DFT results

strontium copper oxychloride (space group I4/mmm, tetragonal) was studied in r2SCAN+U, where its average volume per atom equals 17.7 A^3/atom. Experimentally, Sr2CuO2Cl2 (I4/mmm) has a volume of 17.63 Å³/atom (diffraction).
SrAgSb2 (space group Pnma, orthorhombic) was studied in r2SCAN+rVV10, where its ωp equals 2.94 eV, its √⟨v_F²⟩ equals 4.23 ×10⁵ m/s, its resistivity–mean free path product (ρλ) equals 25.1 ×10⁻¹⁶ Ω m², its minimum plasma frequency equals 2.36 eV, its largest principal plasma frequency equals 3.36 eV and its ρλ product along the best axis equals 19.1 ×10⁻¹⁶ Ω m².
Within r2SCAN+U, SrCoO3 (space group C2/c) is found to have an average volume per atom of 12.1 A^3/atom. Measurements on SrCoO3 (Pm-3m) find a volume of 11.23 Å³/atom (diffraction).
Within DFT (r2SCAN), ordered Hf0.5Ti0.5Sb0.5As0.5 (space group P-3m1, trigonal) is found to have an occupation n_5d per Hf atom of 3.2, an occupied Hf 5d band center relative to the Fermi level of -3.13 eV, an occupation n_3d per Ti atom of 3.0, an occupied Ti 3d band center relative to the Fermi level of -2.18 eV, an occupation n_5s per Sb atom of 1.5 and an occupied Sb 5s band center relative to the Fermi level of -9.97 eV.
SrAu(SeO3)2 (space group C2/c, monoclinic) was studied in DFT (r2SCAN), where its C44 equals 25.2 GPa, its C55 equals 16.0 GPa, its C66 equals 8.8 GPa, its C15 equals 0.2 GPa, its C25 equals 8.6 GPa and its C35 equals 7.9 GPa.
SrIn2Bi2 (space group Cmcm, orthorhombic) was studied in r2SCAN+rVV10, where its D(EF) with spin-orbit interaction equals 0.49 per eV per atom.
Within DFT (r2SCAN), La2YAg (space group P4mm) is found to have a net magnetic moment μ of 0.00 μ_B/atom.
PdSO4 (space group P42/m) was studied in r2SCAN shifted to the HSE06 gap, where its ordinary-ray index of refraction at a wavelength of 589 nm equals 1.87 and its c-axis refractive index at 589 nm equals 2.10.
Within hybrid DFT (HSE06), CrSiF6 (space group P-1, triclinic) is found to have a theoretical band gap of 4.16 eV.
Within r2SCAN+U+rVV10, Co(O2)F2 (space group P2/c, monoclinic) is found to have an energy above the convex hull of 8 meV/atom and a mass density of 3.15 g/cm^3.
Within DFT (r2SCAN), Y4Ni3Rh (space group Pmm2, orthorhombic) is found to have a (ρλ)_max (worst transport axis) of 33.6 ×10⁻¹⁶ Ω m².
Within DFT (r2SCAN), IrBiAs (space group P2_1/c, monoclinic) is found to have an occupation n_5d per Ir atom of 8.0, an occupied Ir 5d band center relative to the valence band maximum of -3.14 eV, an occupation n_6s per Bi atom of 1.8, an occupied Bi 6s band center relative to the valence band maximum of -11.06 eV, an occupation n_6p per Bi atom of 3.1 and an occupied Bi 6p band center relative to the valence band maximum of -3.24 eV.